Computed values

hexagonal InAlB2N4 (P-6m2) was studied in rev-vdW-DF2, where its average volume per atom equals 12.7 A^3/atom. hexagonal CdTe (P63/mmc) was studied in GGA-PBE, where its average volume per atom equals 29.1 A^3/atom. When CdTe (F-43m) is measured, the volume is 34.01 Å³/atom (diffraction).